Calculated properties

Compound	Symmetry	Case	Theory	Remark	Result	experimental value
PbFeO3	Pm-3m	-	WC	-	volume 11.3 Å³ per atom	-
cubic Cs₂KMoCl₆	Fm3̄m, No. 225	-	OFR2	-	formation energy -1.75 eV per atom	-
orthorhombic HfSnO₄	Cmmm, No. 65	(100) in-plane biaxial strain of -2.25%, no out-of-plane cell relaxation	hybrid DFT (HSE06)	-	calculated band gap 4.45 eV	-
L12 Fe₃Ga	-	-	DFT-LDA	-	net magnetic moment 1.70 μB per atom	-
tetragonal MgS	P4₂/mnm, No. 136	-	optB88-vdW	-	lowest optical phonon at the zone centre (negative if imaginary) 47.26 cm⁻¹	-
tetragonal CaLa₂Zn	P4/mmm, No. 123	(100) in-plane biaxial strain of +1.6%, no out-of-plane cell relaxation	hybrid DFT (HSE06)	-	density of states within about 0.2 eV of the Fermi level 0.683 states/eV per atom; mean Fermi velocity 2.987 10⁵ m/s; energy relative to the unstrained cell 3.629 meV/atom; mean in-plane stress, positive in tension 0.955 GPa	-
Cd2Zn3S2Se3	Imm2	-	DFT (r2SCAN)	-	lowest optical phonon at the zone centre (negative if imaginary) 34.50 cm⁻¹; mean electronic relative permittivity 6.130; long-wavelength refractive index (mean over directions) 2.476	-
hexagonal Mg₂NiAl₃	P6₃/mmc, No. 194	-	EAM (force field)	-	lowest optical phonon at the zone centre (negative if imaginary) 67.62 cm⁻¹	-
monoclinic Ag₂CdSnS₄	Pm, No. 6	under uniaxial strain of +4.5% in the [100] direction, other dimensions fixed	DFT (r2SCAN)	without LO-TO splitting	highest zone-center phonon frequency 340 cm⁻¹	-
Ti2Nb2SeS	Imma	-	rVV10	-	density of states within about 0.4 eV of the Fermi level 0.670 states/eV per atom	-
orthorhombic SrMgSe₄	I222, No. 23	-	DFT (r2SCAN)	without LO-TO splitting	highest zone-center phonon frequency 248 cm⁻¹	-
tetragonal Rb₂SeBr₄	I4/mmm, No. 139	-	DFT-LDA	-	mean electron effective mass 0.64 electron masses	-
rhombohedral RaGa₂H₆	R3m, No. 160	-	hybrid DFT (HSE06)	-	calculated band gap 3.48 eV	-
hexagonal TiNbSiC	P6₃mc, No. 186	-	DFT (r2SCAN)	-	density of states within about 0.2 eV of the Fermi level 0.402 states/eV per atom	-
orthorhombic GeSi₇	Amm2, No. 38	-	vdW-DF-cx	-	volume 20.6 Å³ per atom	-
monoclinic CuAgCdSiS₂Te₂	C2, No. 5	-	PET-OMAD-S (machine-learned potential)	-	formation energy -0.27 eV per atom	-
Mg3Zn2STe4	Cm	-	hybrid DFT (HSE06)	-	calculated band gap 2.61 eV	-
rhombohedral Al₂AsSb	R3m, No. 160	-	DFT (PBEsol)	-	volume 26.1 Å³ per atom	-
rhombohedral As₃Se₂	R3̄m, No. 166	-	hybrid DFT (HSE06)	doubtful: it relaxed to a cell whose proportions differ from the given one's by over 8%	density of states within about 0.2 eV of the Fermi level 0.352 states/eV per atom	-
Tl2GeClBr3	Immm	-	rev-vdW-DF2	-	calculated band gap 1.23 eV	-
rhombohedral GeSi₇C₂	R3m, No. 160	(0001) in-plane biaxial strain of -1%	DFT (r2SCAN)	-	volume 16.1 Å³ per atom	-
tetragonal VNiGa	I4mm, No. 107	-	MACE-MPA-0 (machine-learned potential)	-	shear modulus (Hill average) 69.14 GPa; Young's modulus (Hill average) 180.7 GPa; elastic constant C11 223.1 GPa; elastic constant C12 106.1 GPa; elastic constant C13 133.8 GPa; elastic constant C33 211.7 GPa	-
hexagonal-diamond Ge	-	[11̄00] axis strained uniaxially by +1.5%	DFT (r2SCAN)	-	lattice constant a 4.036 Å; lattice constant c 6.584 Å; density 5.242 g/cm³; mean distance to the nearest neighbour 2.458 Å; shortest distance from Ge to its first shell of neighbours 2.458 Å; longest distance from Ge to its first shell of neighbours 2.469 Å	Ge (P63/mmc): a = 3.986, c = 6.577 Å (nanostructure, synchrotron X-ray diffraction); unstrained Ge (Fd-3m): density = 5.33 g/cm³ (300 K)
AlZrIn6	P4/mmm	-	PET-MAD-S 1.6 (machine-learned potential)	-	formation energy -0.08 eV per atom	-
cubic TaPtAl	F4̄3m, No. 216	-	PET-OMat-S (machine-learned potential)	-	formation energy -0.69 eV per atom	-
rhombohedral ZnCd₄S₂Se₃	R3m, No. 160	(0001) in-plane biaxial strain of +1%	hybrid DFT (HSE06)	-	strain normal to the (0001) plane -0.774 %	-
tetragonal Sr₂Sc	I4/mmm, No. 139	-	hybrid DFT (HSE06)	-	calculated band gap 0.00 eV	-
CaO2	Pna21	-	DFT (PBEsol)	-	calculated band gap 3.60 eV	-
monoclinic SrSnS₂	Pm, No. 6	-	DFT (PBEsol)	-	elastic Debye temperature 242.5 K	-
orthorhombic RbTaO₃	Cmmm, No. 65	-	DFT (r2SCAN)	-	formation energy -2.85 eV per atom	-
cubic NH₄At	P4̄3m, No. 215	-	DFT (PBEsol)	-	mean electronic relative permittivity 4.126; long-wavelength refractive index (mean over directions) 2.031; birefringence (extraordinary less ordinary index) 0.000	-
RbLiCaSe2	I-4m2	-	PET-OMAD-S (machine-learned potential)	-	shear modulus (Hill average) 4.83 GPa; Young's modulus (Hill average) 13.20 GPa; elastic constant C11 37.07 GPa; elastic constant C12 10.92 GPa; elastic constant C13 7.24 GPa; elastic constant C33 25.97 GPa	-